DFT results

Mg5InAl (P4/mmm) by r2SCAN+D3(BJ) => volume 22.7 A^3/atom
Mg₃AlGaSe₆ (R3m), uniaxially strained by -1.5% along [11̄00] by rVV10 => volume 25.2 A^3/atom
CdZn2SeTe2 (Imm2) by DFT (r2SCAN) => volume 28.6 A^3/atom
MgLaCu₂Ge₂ (P3̄m1) by SevenNet-l3i5 (machine-learned potential) => volume 18.5 A^3/atom
BaTaBiO₆ (P312) by DFT (r2SCAN) => volume 16.6 A^3/atom
CdSbO₂F (P2₁/m), +0.5% (100) biaxial strain by HSE06+D3(BJ) => volume 15.1 A^3/atom
chalcopyrite AgTlSe2 (I-42d), -1.5% biaxial strain in the (100) plane by hybrid DFT (HSE06) => volume 29.0 A^3/atom; vs lab value: unstrained AgTlSe2 (P-31m): volume 28.01 Å³/atom (diffraction)
Cu3Ir4Pb2 (P-3m1) by DFT (PBEsol) => volume 15.2 A^3/atom
InGa4P3Sb2 (R3m), +3% biaxial strain in the (0001) plane by r2SCAN50 => volume 25.1 A^3/atom
Cs₂MgCl₄ (I4/mmm) by DFT (PBEsol) => volume 30.4 A^3/atom; vs lab value: Cs2MgCl4 (Pnma): volume 34.72 Å³/atom (diffraction)
Sb₄Se₄I₃Cl (Cm) by rVV10 => volume 32.7 A^3/atom
Cs2SiP2 (Ibam) by MS-PBEl => volume 35.7 A^3/atom; vs lab value: volume 32.66 Å³/atom (diffraction)
Ti₂Ta₂Mo (P1̄) by optPBE-vdW => volume 17.3 A^3/atom
Ag₂BiGaSe₄ (I4̄) by WC => volume 27.6 A^3/atom
Bi₂Te₃ (I4₁md) by DFT (PBEsol) => volume 36.0 A^3/atom; vs lab value: Bi2Te3 (R-3m): volume 33.95 Å³/atom (diffraction)
Sr₂Ru₄Si₃Ge (Amm2), at a pressure of 2.5 GPa by MACE-MPA-0 (machine-learned potential) => volume 18.7 A^3/atom